Computed values

Calculations on Mg4NbO4S (I4/m) with r2SCAN meta-GGA yield a volume of 11.3 Å³/atom.

With PET-OMat-S (machine-learned potential), we obtain for AlPd4ZnZr2 (P-3m1) an energy of formation of -0.75 eV/atom.

With DFT-LDA, we obtain for CdS (R3m) a volume of 24.4 Å³/atom. Experiment gives CdS (F-43m) a volume of 24.81 Å³/atom (diffraction).

With HSE06 hybrid DFT, we obtain for Al2CuTi (P4/mmm) (on the lattice of ScCuAl2) a density of states within about 0.2 eV of the Fermi level of 0.387 states/eV per atom and a mean Fermi velocity of 5.531 10⁵ m/s.

Calculations on InS3Sb (P21/m) with DFT (PBEsol) yield a mean electron mass of 0.27 m_e.

With HSE06 hybrid DFT, we obtain for Au2Mg3Sc3 (P-62m) a volume of 21.6 Å³/atom.

With DFT (PBEsol), we obtain for HfInS (P4/nmm) a volume of 19.4 Å³/atom.

Calculations on Mg4SiGeO8 (F-43m) with DFT-LDA yield a hole mass (harmonic mean over directions) of 2.116 m_e.

Calculations on AgGaSe2 (P-4m2) with r2SCAN meta-GGA yield a theoretical smallest direct gap of 0.326 eV. Experiment gives AgGaSe2 (I-42d) a band gap of 1.83 eV (direct).

With r2SCAN meta-GGA, we obtain for cubic Si2Sr a longitudinal speed of sound in a polycrystal of 5.695 km/s, a transverse speed of sound in a polycrystal of 3.216 km/s and an elastic Debye temperature of 372.8 K. As measured, Si2Sr (P4332) has a Debye temperature of 380 K (polycrystal, from elastic constants, quoted from Hashimoto et al.).

With optPBE-vdW, we obtain for Ca3SSe2 (P-3m1) a lowest optical phonon at the zone centre (negative if imaginary) of 96.19 cm⁻¹.

Calculations on GaLi2Te4Y (I-4) with r2SCAN meta-GGA (remark: without LO-TO splitting) yield a top optical phonon of 303 cm-1.

Calculations on Ga4P3Bi (P-43m) with HSE06 hybrid DFT yield a theoretical smallest direct gap of 0.654 eV.

With rSCAN, we obtain for AsRbSr (P4/nmm) a volume of 39.8 Å³/atom.

Calculations on Ta2Nb3W (Cmmm) with DFT (PBEsol) yield a longitudinal speed of sound in a polycrystal of 4.587 km/s, a transverse speed of sound in a polycrystal of 1.986 km/s and an elastic Debye temperature of 258.8 K.

With r2SCAN meta-GGA, we obtain for YAgCuIn (F-43m) a density of 7.967 g/cm³, a mean distance to the nearest neighbour of 2.939 Å, a lattice constant a of 6.788 Å and a mean distance from the Y site to its 8 nearest neighbours of 2.939 Å.

With TASK, we obtain for Al2B4N3P3 (C222) (+1.5% uniaxial strain along [100]) a theoretical band gap of 0.73 eV.

With r2SCAN meta-GGA, we obtain for Cd5MgS6 (Cm) a volume of 24.9 Å³/atom.

Calculations on B4TaZr (P6/mmm) (1 + 1 superlattice) with HSE06 hybrid DFT yield a theoretical band gap of 0.00 eV.

With DD-PBE0+SOC, we obtain for NaBaAgSnS4 (I-4) (at 3 GPa) a theoretical smallest direct gap of 3.063 eV.

Calculations on AgW5 (Cmmm) (+2% biaxial strain in the (001) plane, other dimensions held) with MACE-MPA-0 (machine-learned potential) (remark: without LO-TO splitting) yield a top optical phonon of 146 cm-1.

Calculations on Heusler Fe2MnSi (-1.6% biaxial strain in the (110) plane) with r2SCAN meta-GGA yield a net moment of 0.75 μB/atom. Measurements on unstrained Fe2MnSi (Fm-3m) find a saturation moment per atom of 0.575 μB (saturation magnetization).

Calculations on As2GaIn3N2 (Cmm2) with PET-OMat-S (machine-learned potential) yield a volume of 20.8 Å³/atom.

Calculations on NaTe (P63/mmc) with DFT (PBEsol) yield a volume of 31.1 Å³/atom.

With r2SCAN meta-GGA, we obtain for Po2SSeZn4 (I-4) a mean electron mass of 0.07 m_e.

Calculations on CaF6Mn (R-3) (-3% uniaxial strain along [0001]) with r2SCAN meta-GGA yield a lowest optical phonon at the zone centre (negative if imaginary) of 102.8 cm⁻¹.

With HSE06 hybrid DFT, we obtain for AuBiPb (F-43m) a volume of 28.5 Å³/atom.

With PET-OMat-S (machine-learned potential), we obtain for InS (Pnnm) (-0.5% biaxial strain in the (100) plane) an energy relative to the unstrained cell of 0.174 meV/atom and a mean in-plane stress, positive in tension of -0.215 GPa.

Calculations on Ca3SrTe4 (Cmmm) with DFT (PBEsol) yield a mean electronic relative permittivity of 6.702 and a long-wavelength refractive index (mean over directions) of 2.589.

With r²SCAN+D3(BJ)-ATM, we obtain for Ag5Sn (R32) (+3.6% biaxial strain in the (10-10) plane) a density of states within about 0.2 eV of the Fermi level of 0.245 states/eV per atom, an energy relative to the unstrained cell of 18.28 meV/atom and a mean in-plane stress, positive in tension of 4.425 GPa.

With DFT (PBEsol), we obtain for Ag3TiF7 (R3m) (-2% uniaxial strain along [11-20]) (remark: without LO-TO splitting) a top optical phonon of 539 cm-1.

With DFT (PBEsol), we obtain for Cs2AgRhCl6 (P-3m1) a volume of 28.6 Å³/atom.